Computed values

Within r²SCAN, YZnGa [#194] is found to have an elastic bulk modulus of 77 GPa. Within r²SCAN, SrCu2As2 [I4/mmm] (remark: In frozen waves, with the same functional and other k-points, the mode nearest to the one at 26i cm⁻¹ lies at 42i, so that frequency is doubtful) is found to have an elastic bulk modulus of 71 GPa. Within r²SCAN, CaZr4(PO4)6 [R-3] is found to have an elastic bulk modulus of 92 GPa. LaCO [#12] was studied in r²SCAN, where its elastic bulk modulus equals 89 GPa. Sr2GeS4 [P21/m] was studied in r2SCAN+rVV10, where its elastic bulk modulus equals 40 GPa. Within r²SCAN, BaAg$_2$As$_2$ [#139] is found to have an elastic bulk modulus of 63 GPa. Within r²SCAN, tetragonal SrSnO$_3$ is found to have an elastic bulk modulus of 161 GPa. VO2(M2) [C2/m] was studied in r2SCAN+U, where its elastic bulk modulus equals 209 GPa. When VO2 (C2/m) is measured, the bulk modulus is 129.1 GPa (nanostructure, X-ray diffraction in a diamond anvil cell). TmCuSn [#194] was studied in r²SCAN, where its elastic bulk modulus equals 80 GPa. Within r2SCAN+U, SrV2(P2O7)2 [P-1] is found to have an elastic bulk modulus of 65 GPa. Ba$_3$SrTa$_2$O$_9$ [#164] was studied in r²SCAN, where its elastic bulk modulus equals 105 GPa. Zr5RuSb3 [P63/mcm] was studied in r²SCAN (remark: In frozen waves, with the same functional and other k-points, the mode nearest to the one at 50i cm⁻¹ lies at 38i, so that frequency is doubtful), where its elastic bulk modulus equals 117 GPa. Within r2SCAN+rVV10, Sb2TeS5 [Cmcm] is found to have an elastic bulk modulus of 21 GPa. Within r²SCAN, Zr$_4$Pd$_2$O [#227] (remark: In frozen waves, with the same functional and other k-points, the mode nearest to the one at 64i cm⁻¹ lies at 51i, so that frequency is doubtful; In frozen waves, with the same functional and other k-points, the mode nearest to the one at 62 cm⁻¹ lies at 46, so that frequency is doubtful) is found to have an elastic bulk modulus of 156 GPa. V [Pmma] was studied in r²SCAN, where its elastic bulk modulus equals 188 GPa. As measured, V (Im-3m) has a bulk modulus of 154 GPa (isothermal, K' fixed at ultrasonic value, high-pressure X-ray diffraction). Hf$_6$Ru$_7$Ga$_{16}$ [#225] was studied in r²SCAN, where its elastic bulk modulus equals 156 GPa. A15 Nb3Si [Pm-3n] was studied in r²SCAN (remark: In frozen waves, with the same functional and other k-points, the mode nearest to the one at 43i cm⁻¹ lies at 28, so that frequency is doubtful), where its elastic bulk modulus equals 188 GPa. Sn$_6$SiO$_8$ [#216] was studied in r²SCAN, where its elastic bulk modulus equals 43 GPa. Ge$_4$Sb$_2$Te$_7$ [#166] was studied in r2SCAN+rVV10, where its elastic bulk modulus equals 39 GPa. Within r²SCAN, NASICON-type AgSn$_2$(PO$_4$)$_3$ is found to have an elastic bulk modulus of 138 GPa. Within r²SCAN, CoPd [#63] is found to have an elastic bulk modulus of 191 GPa. Within r²SCAN, Hf2Co [Fd-3m] is found to have an elastic bulk modulus of 141 GPa. Within r²SCAN, LaTaON$_2$ [#69] is found to have an elastic bulk modulus of 226 GPa. Within r²SCAN, ordered Rb$_{0.5}$Li$_{0.5}$BH$_4$ [#36] is found to have an elastic bulk modulus of 16 GPa. beta-quartz-type AlPO$_4$ was studied in r²SCAN, where its elastic bulk modulus equals 124 GPa. In experiments on AlPO4 (berlinite, P3121), the bulk modulus is 36 GPa (single crystal, isothermal, K' assumed 4, diamond anvil cell XRD). Ba$_4$AsPO [#63] was studied in r2SCAN+rVV10, where its elastic bulk modulus equals 45 GPa. WOCl3 [P42/mnm] was studied in r2SCAN+U+rVV10, where its elastic bulk modulus equals 16 GPa. Within r2SCAN+rVV10, Ag$_3$AsSe$_4$ [#121] is found to have an elastic bulk modulus of 55 GPa. NiNb$_2$O$_6$ [#136] was studied in r2SCAN+U, where its elastic bulk modulus equals 197 GPa. Within r²SCAN, Nd$_3$Ni$_6$Ga$_2$ [#229] is found to have an elastic bulk modulus of 97 GPa. CaCu$_3$Rh$_4$O$_{12}$ [#204] was studied in r²SCAN (remark: In frozen waves, with the same functional and other k-points, the mode nearest to the one at 103i cm⁻¹ lies at 87i, so that frequency is doubtful), where its elastic bulk modulus equals 230 GPa. Within r²SCAN, SrBi2Ta2O9 [I4/mmm] is found to have an elastic bulk modulus of 128 GPa.